Computed values

r²SCAN predicts that a free-standing 2D crystal of CrSBr (+2.4% in-plane uniaxial strain perpendicular to the shortest lattice vector) has a lattice parameter a of 3.525 Å, a unit-cell edge length b of 4.866 Å, an average nearest-neighbor distance of 2.427 Å, a vertical distance between the top and bottom atoms of 5.580 Å, a min. Cr–1NN distance of 2.385 Å and a distance from Cr to its farthest first-shell neighbor of 2.510 Å.
rev-vdW-DF2 gives WReTe4 (space group P-6m2) (at 1.5 GPa) a lattice parameter a of 3.562 Å, a lattice constant c of 13.49 Å, a density of 9.864 g/cm³, an average nearest-neighbor distance of 2.713 Å, a min. W–1NN distance of 2.738 Å and a distance from W to its farthest first-shell neighbor of 2.738 Å.
PBE+D3(BJ) gives ordered TlGaSe1.5Te0.5 (space group P3m1, no. 156) (under uniaxial strain of +2.4% in the [11-20] direction) a lattice parameter a of 4.022 Å, a lattice constant c of 16.24 Å, a density of 6.558 g/cm³, an average nearest-neighbor distance of 2.644 Å, a min. Tl–1NN distance of 2.714 Å and a distance from Tl to its farthest first-shell neighbor of 2.872 Å.
PBEsol predicts that Al2Ir (space group P4/mmm, no. 123) (under uniaxial strain of +1% in the [110] direction) has a lattice parameter a of 4.266 Å, a lattice constant c of 2.794 Å, a density of 8.039 g/cm³, an average nearest-neighbor distance of 2.550 Å, a min. Al–1NN distance of 2.550 Å and a distance from Al to its farthest first-shell neighbor of 3.041 Å.
PBE predicts that Au3In2 (space group P-3m1) (+2% biaxial strain in the (0001) plane) has a lattice parameter a of 4.789 Å, a lattice constant c of 5.686 Å, a density of 12.06 g/cm³, an average nearest-neighbor distance of 2.829 Å, a min. In–1NN distance of 2.793 Å and a distance from In to its farthest first-shell neighbor of 3.462 Å. When unstrained Au3In2 (P-3m1) is measured, a = 4.537, c = 5.659 Å (X-ray diffraction).
rev-vdW-DF2 predicts that SnCaCl4 (space group P4/nmm, no. 129) (at 3 gigapascals) has a lattice parameter a of 5.169 Å, a lattice constant c of 10.36 Å, a density of 3.606 g/cm³, an average nearest-neighbor distance of 2.722 Å, a min. Ca–1NN distance of 2.855 Å and a distance from Ca to its farthest first-shell neighbor of 2.981 Å.
PBE predicts that SnRb2I6 (space group Fm-3m, no. 225) has a lattice parameter a of 11.88 Å, a density of 4.165 g/cm³, an average nearest-neighbor distance of 3.192 Å, a min. I–1NN distance of 2.904 Å and a distance from I to its farthest first-shell neighbor of 2.904 Å. Experimentally, SnRb2I6 (Fm-3m) has a = 11.6 Å (K2PtCl6 type).
PBE gives TaSbO5 (space group I4mm, no. 107) (at 4.5 gigapascals) a lattice parameter a of 5.299 Å, a lattice constant c of 9.036 Å, a density of 5.010 g/cm³, an average nearest-neighbor distance of 1.887 Å, a min. O–1NN distance of 1.844 Å and a distance from O to its farthest first-shell neighbor of 1.921 Å.
PBE predicts that a free-standing 2D crystal of ordered Hf0.5Ti0.5S2 has a lattice parameter a of 3.542 Å, a unit-cell edge length b of 6.132 Å, an average nearest-neighbor distance of 2.467 Å and a vertical distance between the top and bottom atoms of 2.899 Å.
LDA gives Fe4Ni (space group Fmmm) (-1% biaxial strain in the (001) plane) a lattice parameter a of 2.780 Å, a unit-cell edge length b of 3.798 Å, a lattice constant c of 19.39 Å, a density of 9.152 g/cm³, an average nearest-neighbor distance of 2.353 Å and a min. Ni–1NN distance of 2.353 Å.
PBEsol predicts that ordered Sc0.8In0.2N (space group R-3m, no. 166) (ε_biax = +3% in the (0001) plane) has a lattice parameter a of 3.289 Å, a lattice constant c of 38.21 Å, a density of 5.076 g/cm³, an average nearest-neighbor distance of 2.275 Å, a min. In–1NN distance of 2.330 Å and a distance from In to its farthest first-shell neighbor of 2.330 Å.
PBE+D3(BJ) predicts that PtZrS4 (space group P2/m, no. 10) (ε_biax = -2% in the (100) plane) has a lattice parameter a of 5.701 Å, a unit-cell edge length b of 3.537 Å, a lattice constant c of 5.711 Å, a density of 5.987 g/cm³, an average nearest-neighbor distance of 2.444 Å and a min. S–1NN distance of 2.414 Å.